Computed values

Crystal & Space group & Case & observed & Functional & Remark & Result \\
\hline
skippenite (Bi2Se2Te) & R-3m & +4.5% biaxial (11-20) strain at constant perpendicular cell length & unstrained Bi2Se2Te (alloy, R-3m): band gap = 0.25 eV (ARPES at 10-80 K) & r²SCAN+D3(BJ) & - & calculated energy gap 1.01 eV \\
C2H12Ga2N2 & P21/c & +1.5% shear strain between [001] and [010] & - & r²SCAN+rVV10 & - & effective mass of electrons 1.02 m0 \\
Sn6TeSe & Pmm2 & +1.6% biaxial (010) strain at constant perpendicular cell length & - & TM & - & calculated energy gap 0.00 eV \\
NiAg7 & Fm-3m & - & - & HISS & - & average DOS within approximately ±0.4 eV of the Fermi level 0.234 states/eV per atom \\
CuAuSn & I4/mmm & under biaxial strain of +2% in the (001) plane & - & DFT (LDA) & - & average DOS within approximately ±0.2 eV of the Fermi level 0.296 states/eV per atom; average in-plane stress (σ_xx + σ_yy)/2 (tensile > 0) 2.089 GPa \\
MgAu4As2 & P42/mnm & on the lattice of MgAu4P2 & - & DFT (r2SCAN) & - & average DOS within approximately ±0.4 eV of the Fermi level 0.180 states/eV per atom \\
Ba6SiGeO2 & I-42m & uniaxial [110] strain of -1.5% & - & mBEEF & - & V/N 30.8 Å³/atom \\
TeSe & P1 & +1% uniaxial strain along [100] & - & rev-vdW-DF2 & doubtful: it relaxed to a cell whose proportions differ from the given one's by over 8% & energy relative to the unstrained structure 0.200 meV per atom; uniaxial normal stress (compression negative) 0.254 GPa \\
Pd2CoNiGe2 & P-4m2 & - & - & SCAN & doubtful: it includes the strain energy of another functional's geometry & formation energy per atom -0.41 eV atom⁻¹ \\
AuSnBi & F-43m & - & - & hybrid DFT (HSE06) & doubtful: it includes the strain energy of another functional's geometry & energy relative to the I4mm phase -84.54 meV per atom \\
Ti5Ag3 & P4/mmm & - & - & PBEsol+SOC & doubtful & largest local magnetic moment (spin contribution) 0.522 μ_B \\
Ta2Ni12Si7 & P-3 & - & - & hybrid DFT (HSE06) & - & average DOS within approximately ±0.4 eV of the Fermi level 0.423 states/eV per atom \\
Na3CrH6 & C2/m & under biaxial strain of -0.5% in the (001) plane & - & hybrid DFT (HSE06) & - & longest Na bond length in the first coordination shell 2.444 Å; out-of-plane strain ε_⊥ for the (001) orientation 0.355 % \\
BaLuTe2H & P4/mmm & - & - & DFT (r2SCAN) & - & Debye temperature from elastic wave velocities 220.5 K \\
Sn2SeTe & Cm & uniaxial [100] strain of +1%, laterally clamped & - & DFT (r2SCAN) & - & calculated energy gap 0.44 eV \\
cobalt(III) selenide & P2_1/m & uniaxial [001] strain of +1%, laterally clamped & - & PBEsol+DMFT & - & maximum long-time d-shell magnetic moment in the paramagnetic phase 0.146 μ_B; largest instantaneous d-shell moment m_inst 1.371 μ_B; quasiparticle mass enhancement factor m*/m_b 1.277 \\
antifluorite K2ReCl6 & Fm-3m & - & volume = 26.64 Å³/atom (diffraction) & hybrid DFT (HSE06) & not the ground state & V/N 27.7 Å³/atom \\
Ba3Ag3Cd2InGe6 & F222 & - & - & DFT (r2SCAN) & - & ρ 6.933 g/cm^3; mean nearest-neighbor separation 2.826 Å; cell length a 6.568 Å; unit cell dimension b 11.21 Å; unit-cell parameter c 19.66 Å; In-site bond length averaged over the 4 nearest neighbours 2.788 Å \\
NiFe & Pm-3m & - & - & MS-B86bl & doubtful: it includes the strain energy of another functional's geometry & energy relative to the P42/mmc phase 126.7 meV per atom \\
Cd4S2SeTe & P-4m2 & - & - & DFT (r2SCAN) & - & V/N 28.6 Å³/atom \\
Li5AsO5 & C2/m & - & - & DFT (LDA) & - & V/N 8.6 Å³/atom \\
YAg2Ga2 & I4/mmm & - & - & DFT (PBEsol) & - & V/N 19.1 Å³/atom \\
cadmium oxide & Fm-3m & +2% biaxial (001) strain at constant perpendicular cell length & unstrained CdO (rock-salt, Fm-3m): band gap = 0.8 eV (298 K, indirect) & DFT (r2SCAN) & - & calculated energy gap 0.00 eV \\
Fe2TlSe3 & Cmcm & at the lattice parameters of Fe2TlS3 & - & DFT (PBEsol) & - & average DOS within approximately ±0.4 eV of the Fermi level 0.721 states/eV per atom \\
Sc8SnSi3N2 & Amm2 & - & - & DFT (r2SCAN) & - & average DOS within approximately ±0.4 eV of the Fermi level 0.645 states/eV per atom \\
Ca5PdCu4 & P4/mmm & - & - & OFR2 & doubtful: it includes the strain energy of another functional's geometry & formation energy per atom -0.11 eV atom⁻¹ \\
RbCuAg2Se2 & C2/m & - & - & DFT (PBEsol) & - & softest optical mode frequency at q = 0 (negative if unstable) 48.40 cm^-1; average electronic part of the relative permittivity 5.700; n_avg (long-wavelength limit, mean over directions) 2.387 \\
BaCuNiF6 & C2 & - & - & DFT (r2SCAN) & - & largest local magnetic moment (spin contribution) 1.761 μ_B \\
GdCdAsO & P4/nmm & under biaxial strain of -2.4% in the (001) plane & - & r²SCANh & - & largest local magnetic moment (spin contribution) 6.782 μ_B \\
NaAlSe2 & I4/mcm & - & NaAlSe2 (C2/c): volume = 24.88 Å³/atom (diffraction) & optPBE-vdW & - & V/N 23.6 Å³/atom \\
Hf4TiC5 & R-3m & - & - & r²SCAN+rVV10 & - & average DOS within approximately ±0.2 eV of the Fermi level 0.129 states/eV per atom \\
InCrFBrCl & Pmm2 & AFM, alternating (001) planes & - & hybrid DFT (HSE06) & - & largest local magnetic moment (spin contribution) 3.685 μ_B \\